r2SCAN meta-GGA gives FeCoAl (P6_3/mmc, hexagonal) (remark: doubtful) a formation energy from the elements of -0.17 eV atom⁻¹.

PET-OMAD-S (machine-learned potential) gives SrPb3 (Pm-3m, cubic) a V/N of 30.2 Å^3/atom. As measured, SrPb3 (P4/mmm) has a volume of 30.84 Å³/atom (diffraction).

HSE06 hybrid DFT gives Na2SiS3 (Cmc21) a theoretical band gap Eg of 4.24 eV.

PET-MAD-S 1.6 (machine-learned potential) predicts that Ba3GaAlSn2 (Imm2) has a compression modulus of 32 GPa.

HSE06 hybrid DFT gives Na2BiFeO4 (P2/m, monoclinic) (using the Na2TlFeO4 cell parameters) a net spin moment of 0.00 μ_B/atom.

MACE-MPA-0 (machine-learned potential) predicts that CrGa (Pm-3m) has a V/N of 14.5 Å^3/atom. In experiments on CrGa (R-3m), the volume is 13.78 Å³/atom (diffraction).

HLE16 predicts that Cs2FeSe2 (Ibam, orthorhombic) has a net spin moment of 0.80 μ_B/atom.

HSE06 hybrid DFT predicts that KYbBr3 (Pm-3m, cubic) (ε_biax = +1.5% in the (111) plane) has an average electron effective mass of 0.37 m₀.

DFT-LDA gives VCr7 (I4/mmm, tetragonal) (pressure: 6 GPa) a V/N of 10.8 Å^3/atom.

HSE06+D3(BJ) gives Zr2TiS2Se4 (P3m1, trigonal) (ε_biax = -1% in the (0001) plane) a theoretical direct gap Eg,dir of 0.766 eV.

r2SCAN meta-GGA gives Au9Zn2Cu (Cmmm, orthorhombic) a ρ_calc of 16.59 g cm⁻³, an avg. NN distance rNN of 2.733 Å, a lattice parameter a of 4.116 Å, a lattice parameter b of 12.24 Å, a cell parameter along the c axis of 7.817 Å and an average distance from the Zn site to its 12 nearest neighbors of 2.780 Å.

r2SCAN meta-GGA predicts that PdPt5 (C2/m, monoclinic) (pressure: 5 GPa) has a V/N of 15.0 Å^3/atom.

GGA-PBEsol predicts that Nb2Mo3 (C2/m, monoclinic) has a near-Fermi-level density of states (DOS, window half-width ≈ 0.2 eV) of 0.572 states/eV per atom.

PBEsol+U gives Li2HgSiSTe3 (Cm, monoclinic) a theoretical direct gap Eg,dir of 0.673 eV.

rVV10 gives C2H6Br5SeTa (Cmc2_1, orthorhombic) a hole effective mass (harmonic mean over directions) of 2.064 m₀.

MACE-MPA-0 (machine-learned potential) gives VFePd4 (Cmmm, orthorhombic) a compression modulus of 160 GPa.